First-principles data

WC gives AgZnVO4 [I-4, No. 82] (remark: doubtful) a hole mass (harmonic mean over directions) of 5.475 m_e.
PBEsol predicts that KSnAlF6 [P1, No. 1] has a volume of 15 Å³/atom.
r²SCAN gives AlInO2 [I4mm, No. 107] (uniaxial ε_[110] = +2%, ε_⊥ = 0) an energy relative to the unstrained cell of 5.384 meV/atom and a uniaxial stress, positive in tension of 5.664 GPa.
PBEsol predicts that Mo6Mn4CoPd [I4/mmm] has a density of states within about 0.4 eV of the Fermi level of 0.976 states/eV per atom, a shear modulus (Hill average) of 101.8 GPa, a Young's modulus (Hill average) of 271.1 GPa, an elastic constant C11 of 371.4 GPa, an elastic constant C12 of 235.2 GPa and an elastic constant C13 of 202.0 GPa.
r2SCAN+D3(BJ) gives Sc3Y2GaN6 [P3m1] (on the lattice of Sc3In2GaN6) (remark: without LO-TO splitting) a highest zone-center phonon frequency of 719 cm-1.
r2SCAN+D3(BJ) gives CdI2-type silicon(IV) sulfide (remark: without LO-TO splitting) a highest zone-center phonon frequency of 579 cm-1. As measured, SiS2 (bulk chain structure of edge-sharing tetrahedra, Ibam) has a highest zone-centre phonon of 630 cm⁻¹ (Raman).
HSE06 predicts that YMnRuGe2 [F222] has a density of states within about 0.4 eV of the Fermi level of 0.314 states/eV per atom, a spin polarisation near the Fermi level of -0.58 % and a largest spin moment on one atom of 3.923 μB.
r²SCAN predicts that AuSn2 [Fm-3m] has a volume of 25 Å³/atom. Experimentally, AuSn2 (Pbca) has a volume of 23.72 Å³/atom (diffraction).
PET-MAD-S 1.6 (machine-learned potential) predicts that zinc(II) oxide (ZnO) [P63mc, No. 186] (+1% (11-20) biaxial strain, out-of-plane dimension fixed) (remark: without LO-TO splitting) has a highest zone-center phonon frequency of 547 cm-1.
DD-RSH-CAM predicts that MgNaAgSnS4 [I-4] (+2.4% uniaxial strain along [001], other dimensions held) has a calculated smallest direct gap of 3.324 eV.
r²SCAN predicts that Ag4SrAs2 [R-3m, No. 166] has a volume of 21 Å³/atom.
HSE06 predicts that zinc blende aluminium nitride (+2% (001) biaxial strain, out-of-plane dimension fixed) has a calculated smallest direct gap of 5.128 eV. Measurements on AlN (F-43m) find a smallest direct gap of 5.93 eV (film, spectroscopic ellipsometry).
PBEsol predicts that In2GeBi2 [C2/m, No. 12] (at the lattice parameters of In2SnBi2) (remark: without LO-TO splitting) has a highest zone-center phonon frequency of 111 cm-1.
r²SCAN gives boron monophosphide (BP) [P63/mmc, No. 194] a density of states within about 0.2 eV of the Fermi level of 0.236 states/eV per atom, a mean Fermi velocity of 11.24 10⁵ m/s and an energy relative to the zinc blende structure of 1357 meV/atom.
rVV10 predicts that Sn2MnTe4 [C2/m, No. 12] has a density of states within about 0.4 eV of the Fermi level of 0.478 states/eV per atom, a spin polarisation near the Fermi level of 11.88 % and a largest spin moment on one atom of 3.765 μB.
LDA predicts that InGa2TeSSe [Cm] (remark: doubtful: it includes the strain energy of another functional's geometry) has an energy of mixing from InGa2Te2Se and InGa2S2Se in the Cm structure of 8.913 meV/atom.
GW (G₀W₀@PBEsol) gives delafossite CuGaO2 [R-3m] a calculated smallest direct gap of 3.101 eV. In the lab, CuGaO2 (Pna21) shows a band gap of 1.47 eV (powder, diffuse reflectance absorption edge).
PET-OMAD-S (machine-learned potential) gives sinoite (disilicon dinitride oxide) (-4.5% (010) biaxial strain, out-of-plane dimension fixed) an energy relative to the unstrained cell of 47.31 meV/atom and a mean in-plane stress, positive in tension of -14.18 GPa.
PBEsol predicts that Ti4ZnAlN2 [P-6m2, No. 187] has a volume of 13 Å³/atom.
PET-OMat-S (machine-learned potential) gives CdZn4SSe4 [R3m, No. 160] a formation energy of -0.7 eV/atom.
HISS gives HfMoSi [P-62m] a volume of 16 Å³/atom.
G0W0+BSE predicts that KRbAl2Se4 [Pm, No. 6] has a refractive index at 589 nm with excitons of 1.989.
rMS-RPBEl gives vanadium(IV) sulfide (VS2) [R-3m, No. 166] (at the lattice parameters of NbS2) a net magnetic moment of 0.3 μB/atom.
r²SCAN gives Ti6PtTe2 [P-62m, No. 189] a resistivity from phonons at 300 K (in the basal plane) of 175.2 μΩ cm, a resistivity from phonons at 300 K (along c) of 26.79 μΩ cm, an electron-phonon coupling constant λ of 0.320 and an electrons' mean free path at 300 K of 3.780 nm.